First-principles data

Q: What does PBE+D3(BJ) give for B4N3As [P-6m2]?
A: The formation energy is 0.21 eV/atom.

Q: What does CHGNet 0.3.0 (machine-learned potential) give for Mo2CuLaO6 [P4/mmm, tetragonal]?
A: The lowest optical phonon at the zone centre (negative if imaginary) is -106.0 cm⁻¹.

Task: estimate the PBE result for NiPtHf2Ge2 [P-4m2, tetragonal] (+2% biaxial (001) strain at constant perpendicular cell length).
Answer: lowest optical phonon at the zone centre (negative if imaginary) 98.59 cm⁻¹

Q: What does r²SCAN give for wurtzite indium phosphide [P63mc, hexagonal] (+2% strain applied along the [0001] axis)?
A: The lowest optical phonon at the zone centre (negative if imaginary) is 55.81 cm⁻¹.

Task: estimate the PBE+D3(BJ) result for Na6O2ClBr [P4/mmm, tetragonal] (remark: doubtful: it includes the strain energy of another functional's geometry).
Answer: formation energy -1.55 eV/atom

Q: What does MACE-MPA-0+D3(BJ) (machine-learned potential) give for HfO2 [P42/nmc]?
A: The energy relative to the fluorite structure is -18.75 meV/atom.

Task: estimate the PW91 result for monoclinic NaOH [P21/m] (+1.5% biaxial strain in the (010) plane) (remark: doubtful).
Answer: hole mass (harmonic mean over directions) 1.379 m_e

Q: What does PBEsol give for MnFe4Co2Ni3 [P4mm] (on the lattice of MnFe4Pd2Ni3)?
A: The magnetic moment is 1.96 μB/atom.

Measurements on Cs2O (R-3m) find a band gap of 2.0 eV (n-type).
Q: What does HSE06@PBE give for anti-CdCl2-type Cs2O [R-3m] (at 4 GPa)?
A: The calculated band gap is 3.18 eV.

Q: What does PBEsol give for GaInPAs [R3m, rhombohedral] (+1.5% strain applied along the [0001] axis)?
A: The lowest optical phonon at the zone centre (negative if imaginary) is 55.95 cm⁻¹.

Experiment gives unstrained AlSb (cubic, F-43m) a band gap of 1.62 eV (298 K).
Q: What does GW (G0W0 from PBE) give for aluminum antimonide ((001) biaxial strain, ε = +1%)?
A: The calculated band gap is 1.55 eV.

Q: What does PBEsol give for PdFe2MnB2 [Cmm2, orthorhombic] ((100) biaxial strain, ε = +2%)?
A: The longest distance from Fe to its first shell of neighbours is 2.839 Å and the strain normal to the (100) plane is -1.883 %.

Task: estimate the PET-OMat-S (machine-learned potential) result for TaHf2Y [Pmm2, orthorhombic] ((001) biaxial strain, ε = -2.4%).
Answer: energy relative to the unstrained cell 10.23 meV/atom and mean in-plane stress, positive in tension -2.843 GPa

Experiment gives ZnMgO2 (alloy, P63mc) a band gap of 4.5 eV (film).
Task: estimate the WC result for ZnMgO2 [Pmn21, orthorhombic].
Answer: calculated band gap 1.78 eV

Q: What does PBE+D3(BJ) give for Ta4S3Se5 [Pm] (+1% biaxial strain in the (001) plane, other dimensions held)?
A: The energy relative to the unstrained cell is 2.462 meV/atom and the mean in-plane stress, positive in tension is 2.228 GPa.

Task: estimate the PBE result for emplectite (BiCuS2) (+3.6% biaxial (001) strain at constant perpendicular cell length).
Answer: hole mass (harmonic mean over directions) 3.308 m_e and energy relative to the unstrained cell 15.29 meV/atom